Computed values

Within PBE, orthorhombic GeSiO4 in C2221, no. 20 is found to have an average volume per atom of 15.3 Å³/atom.
Within PBE, orthorhombic MgSc2V2Cd in Cmmm, no. 65 (+1.6% biaxial strain in the (001) plane) is found to have an average volume per atom of 19.7 Å³/atom.
Within EAM (force field), tetragonal Ni3Fe in I4/mmm, no. 139 is found to have an average volume per atom of 10.5 Å³/atom. When Ni3Fe (Pm-3m) is measured, the volume is 11.14 Å³/atom (diffraction).
trigonal Ga5AlSb6 in P3m1, no. 156 was studied in optB88-vdW, where its average volume per atom equals 30.6 Å³/atom.
AlB2-type ScB2 was studied in SevenNet-l3i5 (machine-learned potential), where its average volume per atom equals 10.1 Å³/atom. In the lab, ScB2 (P6/mmm) shows a volume of 10.08 Å³/atom (diffraction).
Within SevenNet-0 (machine-learned potential), rhombohedral Si2CGe in R3m, no. 160 is found to have an average volume per atom of 14.8 Å³/atom.
Within r²SCAN, In3Ag5O4 in P2 is found to have an average volume per atom of 18.9 Å³/atom.
Within rVV10, rock-salt GeSe in Fm-3m, no. 225 (at 2 GPa) is found to have an average volume per atom of 22.8 Å³/atom. Experiment gives GeSe (Pnma) at ambient pressure a volume of 22.57 Å³/atom (diffraction).
zinc-blende GaBi in F-43m, no. 216 was studied in PET-OMAD-S (machine-learned potential), where its average volume per atom equals 31.6 Å³/atom.
Within MACE-MPA-0 (machine-learned potential), rhombohedral InGaPSb in R3m, no. 160 is found to have an average volume per atom of 28.0 Å³/atom.
Within PET-OMAD-S (machine-learned potential), tetragonal HgCd2SeTe2 in I-4m2, no. 119 is found to have an average volume per atom of 32.2 Å³/atom.
Within r²SCAN, trigonal Ca2PF in P-3m1, no. 164 is found to have an average volume per atom of 22.5 Å³/atom.
Within GFN1-xTB (tight binding), orthorhombic CoSi2 in Cmce, no. 64 is found to have an average volume per atom of 13.3 Å³/atom. Measurements on CoSi2 (Fm-3m) find a volume of 12.87 Å³/atom (diffraction).
Within PET-OMAD-S (machine-learned potential), orthorhombic ZrTaTi2Si4 in Pmmm, no. 47 is found to have an average volume per atom of 15.4 Å³/atom.
Within r²SCAN, chalcopyrite CdSiAs2 is found to have an average volume per atom of 24.0 Å³/atom.
tetragonal Pb2CGe in P-4m2, no. 115 was studied in PBE, where its average volume per atom equals 25.8 Å³/atom.
Within PBE, NaLuO2 in R-3m is found to have an average volume per atom of 13.5 Å³/atom.
Within PET-MAD-S 1.6 (machine-learned potential), monoclinic Ge2SiC in Cm, no. 8 (+1.5% uniaxial strain along [001]) is found to have an average volume per atom of 16.1 Å³/atom.
Within RPBE, wurtzite BP (+3% uniaxial strain along [11-20]) is found to have an average volume per atom of 12.4 Å³/atom. As measured, unstrained BP (F-43m) has a volume of 11.68 Å³/atom (diffraction).
Within SevenNet-l3i5 (machine-learned potential), tetragonal TaNb2P3 in I4/mmm, no. 139 (remark: doubtful: it relaxed to a cell whose proportions differ from the given one's by over 8%) is found to have an average volume per atom of 16.8 Å³/atom.
Within PET-OMat-S (machine-learned potential), tetragonal ScNbO4 in P-4m2, no. 115 (at 9 GPa) is found to have an average volume per atom of 10.5 Å³/atom.
Within PBE, tetragonal CdSc2Te4 in I-4, no. 82 is found to have an average volume per atom of 38.1 Å³/atom.
Within PET-OMAD-S (machine-learned potential), δ-MoN in P63mc, no. 186 is found to have an average volume per atom of 9.8 Å³/atom. When it is measured, the volume is 10.01 Å³/atom (diffraction).
tetragonal SrSnP in P4/nmm, no. 129 was studied in PBE, where its average volume per atom equals 29.1 Å³/atom.